Computed values

DFT-r2SCAN predicts that rhombohedral Hf<sub>28</sub>N<sub>35</sub>PSc<sub>7</sub> [R3, rhombohedral] (spin-restricted) has a V/N of 11.7 Å3/atom.
DFT-r2SCAN gives monoclinic O<sub>6</sub>PaSr<sub>3</sub> [P2<sub>1</sub>/c, monoclinic] (remark: the magnetic order is undecided) a largest atomic magnetic moment of 0.16 μ_B, a spontaneous magnetization of 0.07 T, a magnitude of the spin polarization at the Fermi level of 100 % and an E(lowest non-FM order) − E(FM) of 0.0 meV per magnetic atom.
the study of a defect (r2SCAN+rVV10, against HSE06's band edges) predicts that interstitial Ag in cubic HgMg<sub>3</sub>Te<sub>4</sub> [P-43m, cubic] has an E<sub>form</sub> (mid-gap Fermi level, growth conditions favoring the defect) of 0.39 eV and an energy to form the interstitial from its elemental reservoir at a mid-gap Fermi level of 0.39 eV.
r2SCAN+rVV10, against HSE06's band edges predicts that interstitial Fe in tetragonal AlGaSb<sub>2</sub> [P-4m2, tetragonal] has a defect donor level below the conduction band edge of 0.26 eV and a deepest defect level measured from the nearest band edge of 0.26 eV.
DFT-HSE06 predicts that Lu2Mo3O12 [C2/c] has a calculated energy gap of 4.54 eV.
DFT-r2SCAN predicts that hexagonal Ca<sub>3</sub>Ge<sub>4</sub> [P6<sub>3</sub>/m, hexagonal] has a V/N of 23.7 Å3/atom.
DFT-r2SCAN gives the (0001) surface of Ti3Al [P63/mmc] (remark: on (0001), nearest to Ti) a DFT-r2SCAN reaction barrier for H<sub>2</sub> dissociation starting from the free molecule and clean surface of 0.02 eV and a r2SCAN transition-state energy for H<sub>2</sub> dissociation of 0.02 eV.
r2SCAN+rVV10 predicts that a hexagonal Cl<sub>3</sub>InV(41-50) slab [P6<sub>3</sub>cm, hexagonal] has a specific surface energy of 0.20 J/m^2.
DFT-r2SCAN predicts that rhombohedral potassium bismuth sulfide [R-3m, rhombohedral] has a V/N of 27.3 Å3/atom. When it is measured, the volume is 27.18 Å³/atom (293 K, diffraction).
DFT-r2SCAN predicts that an orthorhombic AsCa<sub>2</sub>InN<sub>4</sub>(230) slab [Pmn2<sub>1</sub>, orthorhombic] has a specific surface energy of 0.98 J/m^2.
DFT-r2SCAN predicts that cubic AuGaZn [F-43m, cubic] has a net spin moment of 0.00 Bohr magnetons per atom.
DFT-r2SCAN predicts that a rhombohedral Nb<sub>2</sub>O<sub>15</sub>Sr<sub>4</sub>Ti<sub>3</sub>(01-12) slab [R-3m, rhombohedral] (remark: may be polar) has a specific surface energy of 1.56 J/m^2.
r2SCAN+rVV10 predicts that the (10-14) surface of MgScAlO4 [R3m] (remark: may be polar) has a specific surface energy of 1.85 J/m^2.
DFT-r2SCAN gives an orthorhombic Hf<sub>3</sub>NZr<sub>6</sub>(100) slab [Cmc2<sub>1</sub>, orthorhombic] a work function of 3.11 eV.
DFT-r2SCAN predicts that a triclinic AgMg<sub>3</sub>Al<sub>4</sub>(HPO<sub>4</sub>)<sub>4</sub>(PO<sub>4</sub>)<sub>4</sub>·8H<sub>2</sub>O(010) slab [P1, triclinic] (remark: may be polar) has a specific surface energy of 0.68 J/m^2.
DFT-r2SCAN predicts that rhombohedral Al<sub>3</sub>Fe<sub>4</sub> [R-3m, rhombohedral] has an E<sub>form</sub> of -0.19 eV atom⁻¹.